Formula & Symmetry & System & Theory & Remark & Result & observed \\
\hline
SnPt2S3Se3 & P3m1 & -0.8% biaxial strain in the (0001) plane & HSE06+D3 & - & calculated energy gap 1.28 eV & - \\
Nb4Ni3PtSi8 & I-42m & - & PET-OMat-S (machine-learned potential) & - & mean atomic volume 14.4 A^3/atom & - \\
bcc Li & - & - & LDA & - & DOS within ~0.2 eV of E$_F$ 0.487 states/eV per atom; mean Fermi speed 8.132 10⁵ m/s; Voigt–Reuss–Hill shear modulus 4.25 GPa; E$_{VRH}$ 11.65 GPa; elastic stiffness coefficient c$_{11}$ 15.80 GPa; elastic stiffness coefficient c$_{12}$ 14.57 GPa & shear modulus = 4.3 GPa (bcc), Young's modulus = 11.7 GPa (bcc), C11 = 13.5 GPa (cubic, single crystal, 298 K, adiabatic), C12 = 11.7 GPa \\
Mn5Fe & Cmmm & - & PBEsol & doubtful: the run may have ended in a false, metastable or unconverged electronic or spin state & ΔE$_f$ -0.02 eV per atom & - \\
Au2CuSb & P4/mmm & on the lattice of Au2CuBi & WC & - & mean Fermi speed 8.757 10⁵ m/s & - \\
trigonal RbCuInF6 & #163 & - & r2SCAN & doubtful & calculated energy gap 0.00 eV & - \\
Si$_3$Ge$_2$Sn & I$\bar{4}$m2 & - & OFR2 & - & hole effective mass (harmonic mean over directions) 0.141 m₀ & - \\
α-oxygen (O) & - & - & rVV10 & - & net magnetization 1.00 Bohr magnetons per atom & - \\
NbTaAl & P6$_3$/mmc & - & PET-OMAD-S (machine-learned potential) & - & compression modulus 165 GPa & - \\
GaInAl2N4 & C2/m & - & r2SCAN & - & compression modulus 237 GPa & - \\
Co2Ni & C2/m & - & EAM (force field) & - & lowest Γ-point phonon frequency excluding acoustic modes (imaginary reported as negative) 160.0 1/cm & - \\
BaMg$_3$Ge$_8$O$_{20}$ & Pm & - & SG4 & doubtful & hole effective mass (harmonic mean over directions) 2.647 m₀ & - \\